Simulation summary

With PET-MAD-S 1.6+D3(BJ) (machine-learned potential), we obtain for MgCd4S2Se3 [R3m] (-1.5% uniaxial strain along [0001]) a volume of 26.3 Å³/atom.

With GGA-PBEsol, we obtain for NbSi3CGe3 [Pmm2] a theoretical band gap of 0.00 eV.

Calculations on A15-type V3Ge (-1.5% uniaxial strain along [001]) with GGA-PBEsol yield a density of 7.215 g/cm³, a mean distance to the nearest neighbour of 2.387 Å, a longest distance from V to its first shell of neighbours of 2.900 Å and a mean transverse strain of 0.575 %.

With vdW-DF3-opt2, we obtain for Ga4PAsSb2 [Pmm2] (-0.75% uniaxial strain along [010]) an energy relative to the unstrained cell of 0.393 meV/atom and a uniaxial stress, positive in tension of -0.546 GPa.

Calculations on CuAu-ordered CuInS2 [P-4m2] (+1% biaxial strain in the (001) plane) with r²SCAN yield an energy relative to the unstrained cell of 1.049 meV/atom and a mean in-plane stress, positive in tension of 0.783 GPa.

Calculations on the lanthanum aluminum indium oxide LaAlIn2O6 [R-3] with optPBE-vdW yield an energy of formation of -2.52 eV/atom.

Calculations on MgCdS2 [I41/amd] with DFT-LDA yield an energy of formation of -1.08 eV/atom.

With r²SCAN, we obtain for the scandium tin telluride ScSnTe [P4/nmm] (+0.5% biaxial strain in the (001) plane) (remark: without LO-TO splitting) a top optical phonon of 186 cm-1.

With HSE, we obtain for the titanium tantalum silicide Ti3TaSi2 [Cmmm] (remark: doubtful: it includes the strain energy of another functional's geometry) an energy of formation of -0.56 eV/atom.

Calculations on the yttrium sulfide Y2S3 [C2/c] with PET-OMat-S+D3(BJ) (machine-learned potential) yield a mean lattice thermal conductivity at 300 K of 4.494 W/(m K) and a mean lattice thermal conductivity at 300 K with a single isotope of each element of 4.508 W/(m K).

In the lab, MoAlB (Cmcm) shows a resistivity of 64 μΩ cm (single crystal, 300 K). Calculations on MoAlB MAB phase [Cmcm] with r²SCAN yield a phonon-limited resistivity at 300 K of 21.2 μΩ cm.

Calculations on MgB2GeN4 [I-42m] (+2.4% uniaxial strain along [100], other dimensions held) with GGA-PBEsol (remark: without LO-TO splitting) yield a top optical phonon of 902 cm-1.